First-principles data

Crystal & Symmetry & Case & Functional & Result & expt. \\
\hline
InAlP2 & P-4m2 & -3% biaxial strain in the (100) plane & GFN1-xTB (tight binding) & mean atomic volume 23.0 Å^3/atom & - \\
NiTi & P2_1/m & - & HISS & theoretical energy band gap 0.00 eV & band gap = 0 eV (martensite, metallic, no gap) \\
B2 CoGa & Pm-3m & - & LDA & mean atomic volume 11.3 Å^3/atom & volume = 11.92 Å³/atom (diffraction) \\
SrRhSi6 & P4/mmm & - & PBEsol & enthalpy of formation -0.37 eV atom⁻¹ & - \\
Sn3Hg2PbS6 & P-31m & - & r²SCAN & crystallographic density D_x 6.565 g/cc; mean NN distance 2.779 angstrom; lattice parameter a 6.435 angstrom; unit-cell parameter c 8.160 angstrom; average distance between Hg and its 12 nearest neighbours 3.535 angstrom; average distance between Pb and its 12 nearest neighbours 3.497 angstrom & - \\
W3MoC4 & Cmm2 & - & HSE06 & enthalpy of formation -0.21 eV atom⁻¹ & - \\
CdGa4Bi4Se & R3m & - & r²SCAN & wavenumber of the lowest-lying optical phonon at the Brillouin zone centre (negative if imaginary) 22.66 cm^-1 & - \\
ZrTi2Pd3Zn6 & Imm2 & - & HSE06 & DOS near E_F (about ±0.4 eV) 0.374 states/eV per atom; E_mix (ref. TiPdZn2 and ZrPdZn2, both F-43m) 1.968 meV per atom & - \\
CuGaSn2O6 & R3 & - & SevenNet-l3i5 (machine-learned potential) & incompressibility 133 GPa & - \\
Ca2BiTaO6 & R-3 & - & r²SCAN & directionally averaged hole effective mass (harmonic mean) 0.575 m_e & - \\
LiHfPtGa & F-43m & - & MACE-MPA-0 (machine-learned potential) & Voigt–Reuss–Hill shear modulus 62.20 GPa; VRH Young's modulus 165.9 GPa; elastic stiffness constant C11 203.0 GPa; elastic stiffness constant C12 148.1 GPa; elastic stiffness constant C44 106.5 GPa; isotropic Poisson ratio (VRH) 0.334 & - \\
InAlGaAs2P & Cm & - & PBEsol & Vickers hardness H_V from an empirical formula 5.562 GPa; isotropic aggregate V_P 5.054 km s⁻¹; shear sound speed (polycrystalline) 2.830 km s⁻¹; Θ_D (elastic) 326.9 K & - \\
PdCu2Al & P4/mmm & - & PBEsol & DOS near E_F (about ±0.2 eV) 0.395 states/eV per atom; average Fermi velocity 6.595 10⁵ m/s; Voigt–Reuss–Hill shear modulus 58.95 GPa; VRH Young's modulus 158.2 GPa; elastic stiffness constant C11 208.8 GPa; elastic stiffness constant C12 156.6 GPa & - \\
Co2AlGe & P4/mmm & - & HSE06 & wavenumber of the lowest-lying optical phonon at the Brillouin zone centre (negative if imaginary) 179.3 cm^-1 & - \\
MgLuNi2P2 & P-3m1 & - & HSE06 & theoretical energy band gap 0.00 eV & - \\
NiAs-type BaO & - & - & PBEsol & elastic stiffness constant C33 172.3 GPa; elastic stiffness constant C44 25.26 GPa; isotropic Poisson ratio (VRH) 0.326; isotropic aggregate V_P 4.266 km s⁻¹; shear sound speed (polycrystalline) 2.167 km s⁻¹; Θ_D (elastic) 267.0 K & BaO (Fm-3m): Poisson's ratio = 0.297 (isotropic average of measured elastic constants); BaO (rock salt, Fm-3m): longitudinal speed of sound = 4.523 km/s (298 K, adiabatic, Hill average of single-crystal constants, ultrasonic pulse), transverse speed of sound = 2.436 km/s (single crystal, 298 K, Hill average from single-crystal constants, ultrasonic pulse), Debye temperature = 290.9 K (298 K, from elastic constants, Hill average of single-crystal elastic constants, ultrasonic pulse) \\